Computed values

KRb2CsCl4 [P2/m]; r²SCAN+rVV10; hole mass (along b) 3.1 m_e; hole mass (at 4° from [101]) 3.3 m_e; hole mass (at 3° from [10−1]) 6.4 m_e
ε-niobium nitride [P6_3/mmc]; r2SCAN; unscreened plasma energy of free electrons 2.44 eV; lowest plasmon 14.83 eV; sunlight absorbed by an opaque piece 56 %; daylight through a 10 nm film 19 %; width of hyperbolic range 0.00 eV; mean interband ε2 from 800 to 2500 nm 5.0 [experiment: NbN (Fm-3m): plasma energy = 7.17 eV (film, 295 K, Drude-Lorentz fit to published optical spectra)]
HfGaRbBr6 [P-31c]; HSE06; calculated least direct gap 3.56 eV; calculated band gap with spin-orbit coupling 3.41 eV; calculated least direct gap with spin-orbit coupling 3.46 eV
NbBiSe2 [R-3m]; r2SCAN; nearest neighbours (Nb–Se) 2.61 Å; nearest neighbours (Bi–Se) 3.00 Å